Calculated properties

1. ScZrRuGa (space group P4mm): DFT (r2SCAN) occupation n_3d per Sc atom 1.8, Sc 3d-band center vs. EF (occupied states) -2.34 eV, occupation n_4d per Zr atom 3.0, Zr 4d-band center vs. EF (occupied states) -2.49 eV, occupation n_4d per Ru atom 7.4, Ru 4d-band center vs. EF (occupied states) -2.66 eV
2. HoWB4 (space group Pbam): DFT (r2SCAN) distance between nearest boron atoms 1.76 Å, W–B nearest-neighbor distance 2.36 Å, Ho–B nearest-neighbor distance 2.66 Å
3. NbTe2 (space group Fmm2): r2SCAN+rVV10 Im ε_inter at ħω = 3 eV 8.9, Im ε_inter at ħω = 5 eV 11
4. RaHg4 (space group I4/mmm): DFT (r2SCAN) Im ε_inter at ħω = 0.5 eV 55, Im ε_inter at ħω = 0.75 eV 16, Im ε_inter at ħω = 1 eV 17, Im ε_inter at ħω = 1.25 eV 30, Im ε_inter at ħω = 1.5 eV 32, Im ε_inter at ħω = 2 eV 19
5. Zr5Rh (space group P4/mmm): DFT (r2SCAN) occupation n_4d per Zr atom 3.1, Zr 4d-band center vs. EF (occupied states) -1.54 eV, occupation n_4d per Rh atom 8.3, Rh 4d-band center vs. EF (occupied states) -3.06 eV
6. RuAgP (space group P4/nmm): DFT (r2SCAN) unscreened Drude ħω_p 3.31 eV, minimum unscreened plasma energy over polarizations 2.49 eV, lowest bulk plasmon energy 19.70 eV, αs (opaque sample) 53 %, T_vis of a 10 nm film 16 %, spectral extent of optical hyperbolicity 0.04 eV
7. K2BaMgBr6 (space group P21/c): r2SCAN+rVV10 average volume per atom 33.5 Å³/atom
8. TiNiIrAl (space group F-43m): DFT (r2SCAN) energy separation to the next valence band of the same spin 0.00 eV
9. CsUP3O11 (space group P21/c): DFT (r2SCAN) EFG Vzz (Cs) 7.98 ×10²¹ V/m², asymmetry parameter of the electric field gradient at Cs 0.10, magnitude of the Cs quadrupole coupling constant 0.662 MHz, maximum cesium nuclear quadrupole resonance (NQR) frequency 0.142 MHz, EFG Vzz (U) 101 ×10²¹ V/m², asymmetry parameter of the electric field gradient at U 0.18
10. SrZn2Sb2 (space group Amm2): r2SCAN+rVV10 average volume per atom 27.2 Å³/atom; vs expt.: SrZn2Sb2 (P-3m1): volume 27.06 Å³/atom (diffraction)
11. ordered Cu7In0.5Ga0.5 (space group P4/mmm): DFT (r2SCAN) Im ε_inter at ħω = 3 eV 8.8, Im ε_inter at ħω = 5 eV 6.6
12. Ba6TeS4 (space group Cmcm): hybrid DFT (HSE06) calculated band gap Eg 0.00 eV